InAl2As2Sb (space group P3m1), Se substituting for As (site 3 of 4), 1 in 12 / r²SCAN (remark: doubtful) / substitutional energy 0.49 eV
6H-PbI2, atomically thin sheet, 1 layer / rev-vdW-DF2 / ΔHf -0.87 eV per atom
AlFe2Ge (space group Pm-3m, #221) / OFR2 / density of electronic states g(E) within roughly 0.4 eV on either side of the Fermi level 0.914 states/eV per atom
OII-HfO2, Gd atom occupying a Hf lattice site (Gd_Hf), 25% Gd / HSE / calculated largest energy gap near the Fermi level 3.548 eV / calculated gap between the highest occupied and lowest unoccupied levels 0.978 eV / total spin moment ms of the cell 6 Bohr magnetons / maximum local spin moment 6.833 Bohr magnetons; vs experiment: undoped HfO2 (P21/c): band gap 5.9 eV
(100) Cu4Ti surface (space group Pnma, #62), 6.7 Å film / HSE (remark: doubtful: it includes the strain energy of another functional's geometry) / surface energy 1.81 J m-2
(100) InCo2Hf2 surface (space group P4/mbm, #127), 10.6 Å film / r²SCAN / mean nearest-neighbour distance 2.594 Å / z_max − z_min of the slab's atomic positions 9.228 Å / shortest interatomic distance 2.475 Å
γ-H4NBr / rev-vdW-DF2 / ΔHf -0.59 eV per atom; vs experiment: H4NBr (solid, Pm-3m): formation enthalpy -270.8 kJ/mol (298 K)
GaFeCr2N (space group P4/mmm, #123), neutral Fe-on-Cr antisite defect (Fe_Cr), 30-atom cell / HSE12s / total spin moment ms of the cell 60.25 Bohr magnetons / maximum local spin moment 3.242 Bohr magnetons